MgPd3O7 (space group R-3)
functional: r2SCAN+rVV10
formation energy: -0.9 eV/atom

Y3ScO6 (space group Ia-3)
functional: DD-r2SCANH with spin-orbit coupling
calculated band gap: 6.4 eV

ThCl2 (space group P63/mmc)
functional: HSE06
calculated lowest direct bandgap: 1.36 eV

Bi2CoMnO6 (space group R3)
functional: r2SCAN+U
largest atomic magnetic moment: 2.77 μB
magnetic polarization J: 0.58 T
FM stabilisation energy against the most favourable competing order: 18 meV per magnetic atom

Zr3Se4 (space group Cmmm), (110) surface
functional: r2SCAN
remark: perhaps lowered by a distortion
specific surface energy: 0.6 J/m^2

Sr3Mg3Pt5TiO18 (space group C2), temperature: 300
functional: Boltzmann equation in r2SCAN
directionally averaged lattice thermal conductivity κ_L at 300 K from the r2SCAN phonon BTE: 7.79 W/(m K)
minimum over directions of the r2SCAN lattice thermal conductivity (LTC) at 300 K: 2.80 W/(m K)
lattice thermal conductivity anisotropy κ_max/κ_min at 300 K (r2SCAN): 3.8
mean fractional phonon linewidth ⟨Γ/ω⟩ at T = 300 K from r²SCAN: 1.3 %

delafossite CuScO2 (space group R-3m), element: Cu
functional: PBEsol+U+V
d character of the VBM (PBEsol+U+V): 75 %

La2FeRhO6 (space group P21/c)
functional: r2SCAN+U
calculated band gap: 1.5 eV

ZnFeOF3 (space group P21/m), (001) surface
functional: r2SCAN+U
specific surface energy: 0.5 J/m^2

RaTaO3 (space group Pm-3m)
functional: r2SCAN
net magnetization: 0.0 μ_B/atom

Y2PaTc2 (space group C2/c)
functional: r2SCAN
logarithmic average phonon frequency ω_log in r2SCAN: 12.6 meV
defect-free London length λ_L with the r2SCAN functional: 103 nm
clean-limit coherence length (r2SCAN): 266 nm
relative spread of the superconducting gap Δ_k across the Fermi surface in r2SCAN: 90 %
λ⟨ω²⟩ (r2SCAN): 99 meV²

Li3BaB6C6 (space group P-31m)
functional: a learned potential, on a structure that the potential relaxed and DFT didn't
MLIP-relaxed volume (no DFT relaxation): 10.33 Å³ per atom
formation energy from a machine-learning potential on its own relaxed structure without DFT relaxation: -0.335 eV/atom
MLIP energy above competing phases (MLIP-relaxed structure, no DFT relaxation): 84 meV/atom

ScMnPt2 (space group P4/mmm)
functional: r2SCAN
largest atomic magnetic moment: 4.01 μB
magnetic polarization J: 0.00 T
absolute spin polarisation at the Fermi level: 0.00 %
FM stabilisation energy against the most favourable competing order: -91 meV per magnetic atom

double perovskite La2MgGeO6, temperature: 300
functional: Boltzmann equation in r2SCAN
lattice thermal conductivity (κ_xx + κ_yy + κ_zz)/3 at 300 K in r2SCAN: 3.1 W/(m K)
r2SCAN BTE phonon thermal conductivity κ_ph in the direction of poorest heat conduction at 300 K: 2.70 W/(m K)
ratio of κ_L in the most conductive direction to that in the least conductive at 300 K (Boltzmann transport, r²SCAN): 1.39
⟨Γ/ω⟩ (phonon BTE, r2SCAN, 300 K): 2.87 %
wave-like tunneling fraction of the lattice thermal conductivity at 300 K from the Boltzmann transport equation with r2SCAN: 12.53 %

LaAgSe2 (space group P-421m)
functional: HSE06
calculated lowest direct bandgap: 1.90 eV

In2GeCl6 (space group Fm-3m)
functional: r2SCAN+rVV10
formation energy: -1.1 eV/atom

LaRhS3 (space group Pnma)
functional: r2SCAN+rVV10
net magnetization: 0.0 μ_B/atom

Be2TiO4 (space group Cmmm)
functional: r2SCAN
D_calc: 3.71 g/cc
energy relative to competing phases: 160 meV/atom
cohesion energy: 6.35 eV/atom

BP (space group R3m), start: r²SCAN
functional: G₀W₀@r2SCAN
min. E_g^dir (G0W0, r2SCAN start): 4.03 eV
direct QP gap minus fundamental QP gap (G_0W_0 from r2SCAN): 1.88 eV
expt.: BP (F-43m): smallest direct gap 4.25 eV (film, photo- and electroreflectance)

NaF3 (space group P-3)
functional: r2SCAN
formation energy: -1.5 eV/atom

ScP3O9 (space group Cc), (111) surface
functional: r2SCAN
remark: may be polar
specific surface energy: 1.0 J/m^2

Ti6In2N (space group I4/mmm)
functional: r2SCAN
remark: the magnetic order is undecided
largest atomic magnetic moment: 0.44 μB
magnetic polarization J: 0.22 T
absolute spin polarisation at the Fermi level: 51 %

Be16BC7 (space group R3m)
functional: r2SCAN
formation energy: 0.0 eV/atom

PtInGa (space group F-43m), (110) surface
functional: r2SCAN
specific surface energy: 1.0 J/m^2

Cr3VO6 (space group R32)
functional: r2SCAN+DMFT at 600 K with no U on the anions
E(α = 5 μm⁻¹) in DMFT (insulator): 1.6 eV
solar-weighted absorptance of a 200 nm layer from dynamical mean-field theory: 70 %
α(633 nm) from DMFT: 10.1 per μm
DMFT reflectance at 633 nm: 23 %

PbNiO3 (space group Pnma), temperature: 300
functional: Boltzmann equation in PET-OMat, on a structure that the potential relaxed and DFT didn't
isotropic average of the lattice thermal conductivity κ_l at 300 K from MLP-based BTE calculations: 2.86 W/(m K)
κ_L along the highest-κ_L direction (BTE, MLIP, 300 K): 3.47 W/(m K)
Boltzmann-transport lattice thermal conductivity κ_l along the poorest-conducting direction at 300 K from a machine-learned force field: 1.96 W/(m K)
lattice thermal conductivity anisotropy ratio κ_max/κ_min at 300 K (BTE, machine-learned potential): 1.77
direction-averaged LTC in the isotopically pure limit at 300 K (MLP-based phonon BTE): 2.87 W/(m K)
average fractional linewidth Γ/ω at T = 300 K from the phonon BTE with an ML potential: 4.07 %

Mg3Zn3Mn2Mo7ON14 (space group P3m1)
functional: HSE06
calculated lowest direct bandgap: 1.64 eV

Tc2N (space group P63/mmc)
functional: r2SCAN
net magnetization: 0.0 μ_B/atom

CaSnBi2 (space group I-42d)
functional: r2SCAN
D_calc: 5.86 g/cc
energy relative to competing phases: 224 meV/atom

MgAl3NOF12 (space group Cm)
functional: BSE on r2SCAN
X-ray linear dichroism (XLD) at the oxygen K edge: 15.00 Mb
BSE depth of the lowest-energy O K-edge XAS peak below the CBM: 8.1 eV

LiCr(TeO3)2 (space group P3), (11-22) surface
functional: r2SCAN+U
remark: may be polar
specific surface energy: 0.8 J/m^2

Sr2InSbO6 (space group P21/c), (111) surface
functional: r2SCAN
specific surface energy: 1.4 J/m^2